Calculated properties

CdCN2 (space group R-3m), (0001)-plane biaxial strain: +0.5%
functional: r2SCAN+D3(BJ)-ATM
volume: 13 Å³/atom
observed: unstrained CdCN2 (R-3m): volume 13.10 Å³/atom (diffraction)

ZrTaB4 (space group P6/mmm), 1 + 1 superlattice
functional: r2SCAN+rVV10
volume: 10 Å³/atom

Sr2Cu (space group I4/mmm)
functional: SevenNet-l3i5 (machine-learned potential)
volume: 35 Å³/atom

Ti4ZnCoN2 (space group Amm2), (010)-plane biaxial strain: +2.4%
functional: DFT-HSE06
volume: 12 Å³/atom

ordered GaP0.5Sb0.5 (space group I-42d)
functional: DFT-PBEsol
volume: 24 Å³/atom

CuSnSb (space group F-43m)
functional: DFT-HSE06
volume: 23 Å³/atom

Li2PbGeS4 (space group I-42m), +1.2% [001] uniaxial strain
functional: DFT-PBEsol
volume: 20 Å³/atom

dolomite-type SrMgC2O6
functional: HSEsol
volume: 11 Å³/atom